DFT results

crystal & symmetry & theory & formation energy per atom [eV per atom] & observed \\
\hline
LaMgPd4Al2 & R-3m & DFT-r2SCAN & -0.84 & - \\
hexagonal TlMo$_3$Se$_3$ & No. 176 & r²SCAN+rVV10 & -0.57 & - \\
gamma-glycine (C$_2$H$_5$O$_2$N) & No. 144 & r²SCAN+rVV10 & -0.64 & formation enthalpy = -0.5479 eV/atom (298.15 K, Active Thermochemical Tables evaluation) \\
rhombohedral Pb$_6$Bi$_2$Se$_2$S$_7$ & No. 166 & r²SCAN+rVV10 & -0.60 & - \\